compound & space group & case & measured & functional & remark & result \\
\hline
BiS$_4$Sb$_3$Se$_2$ & Cm & - & - & optPBE-vdW & - & reciprocal of the direction-averaged inverse hole effective mass 0.643 m_0 \\
CaMgO$_6$Pd$_2$ & Amm2 & - & - & mBEEF & doubtful & reciprocal of the direction-averaged inverse hole effective mass 2.541 m_0 \\
CrNb$_7$ & Cmmm & - & - & HSE06 & - & heat of formation 0.18 eV atom⁻¹ \\
tetragonal GeP & I4mm & - & density 4.9 g/cm³ (tetragonal high-pressure phase (distorted NaCl), quenched, X-ray density), a = 3.544, c = 5.581 Å (powder, X-ray diffraction) & rev-vdW-DF2 & - & mass density 4.757 g/cc; nearest-neighbor distance averaged over all atoms 2.403 Å; cell parameter a 3.560 Å; c-axis lattice parameter 5.707 Å; closest interatomic contact involving germanium 2.403 Å \\
BeSSe$_2$TeZn$_3$ & Cm & - & - & HSE06 & - & atomic volume 22.1 Å^3/atom \\
WRu2Ni & I4/mmm & - & - & AM05 & - & DOS within ~0.2 eV of E$_F$ 1.043 states/eV per atom; ⟨v$_F$⟩ 4.002 10⁵ m/s \\
CaZn2SeO6 & R-3 & on the lattice of CaZn2TeO6 & - & r²SCAN & without LO-TO splitting & top zone-centre optical mode 670 cm^-1 \\
NiAs-type MgSe & P63/mmc & +3% biaxial strain in the (0001) plane & unstrained MgSe (phase not stated): density 4.21 g/cm³ & r²SCAN & - & cell parameter a 3.956 Å; c-axis lattice parameter 6.337 Å; mass density 3.993 g/cc; nearest-neighbor distance averaged over all atoms 2.780 Å; minimum first-shell coordination distance d$_{min}$ of Mg 2.780 Å; longest Mg–X distance (X = first-shell neighbor) 2.780 Å \\
AgNiP & P$\bar{6}$m2 & - & - & PBEsol & - & DOS within ~0.2 eV of E$_F$ 0.659 states/eV per atom; ⟨v$_F$⟩ 4.052 10⁵ m/s; c$_{11}$ 218.0 GPa; c$_{12}$ 192.3 GPa; c$_{13}$ 93.30 GPa; c$_{33}$ 111.5 GPa \\
InScSe$_3$Zn & Cmcm & (010) plane strained biaxially by +2% & - & PBEsol & - & strain-induced change in total energy 4.898 meV atom⁻¹; mean biaxial stress (tension positive) 1.632 GPa \\
MgSm2Y & P4mm & - & - & HISS & - & calculated bandgap 0.00 eV \\
As$_2$BaMg$_2$ & Fddd & - & - & LC-ωPBE & - & calculated bandgap 5.49 eV \\
Cd$_4$S$_4$SeZn & R3m & (0001) plane strained biaxially by +3.6% & - & HISS+SOC & - & calculated lowest direct band-gap energy E$_{dir}$ 2.272 eV \\
STe$_2$Zn$_3$ & C222 & - & - & HSE06 & - & calculated bandgap 1.18 eV \\
HgBiP & P3m1 & - & - & PBEsol & - & heat of formation 0.12 eV atom⁻¹ \\
Nb$_3$Zn & Pm$\bar{3}$m & - & - & r²SCAN & doubtful & ⟨v$_F$⟩ 3.467 10⁵ m/s \\
CaLiSb & P4/nmm & - & - & PET-MAD-S 1.6 (machine-learned potential) & - & heat of formation -1.09 eV atom⁻¹ \\
AlAu$_2$Cu$_2$InTi$_2$ & P$\bar{4}$m2 & - & - & rVV10 & - & atomic volume 16.5 Å^3/atom \\
CdSe$_3$Zn$_2$ & Cmc2$_1$ & - & - & r2SCAN+D4 & - & mixing enthalpy with respect to P63mc CdSe and P63mc ZnSe 2.197 meV atom⁻¹ \\
BaCaSr$_2$Te$_4$ & Cmmm & - & - & PBEsol+D3(BJ)-ATM & - & polycrystalline longitudinal elastic wave velocity v$_l$ 3.688 km s⁻¹; transverse wave speed c$_T$ in a polycrystalline solid 2.110 km s⁻¹; θ$_D$^el 214.2 K \\
Li$_2$Rb$_2$SeTe & Imma & -1% [001] uniaxial strain & - & r²SCAN & - & longest Te–X distance (X = first-shell neighbor) 2.891 Å; mean transverse strain ε$_{trans}$ 0.257 % \\
Nb3Ge5As & C2 & - & - & PET-MAD-S 1.6 (machine-learned potential) & - & heat of formation -0.33 eV atom⁻¹ \\
SrO2 & Immm & - & SrO2 (I4/mmm): formation enthalpy -633.4 kJ/mol (298 K) & MACE-MPA-0 (machine-learned potential) & - & heat of formation -2.09 eV atom⁻¹ \\
BaAl2O4 & C2 & -1.2% uniaxial strain along [001] & unstrained BaAl2O4 (P6322): volume 14.82 Å³/atom (diffraction) & PBEsol & - & atomic volume 14.8 Å^3/atom \\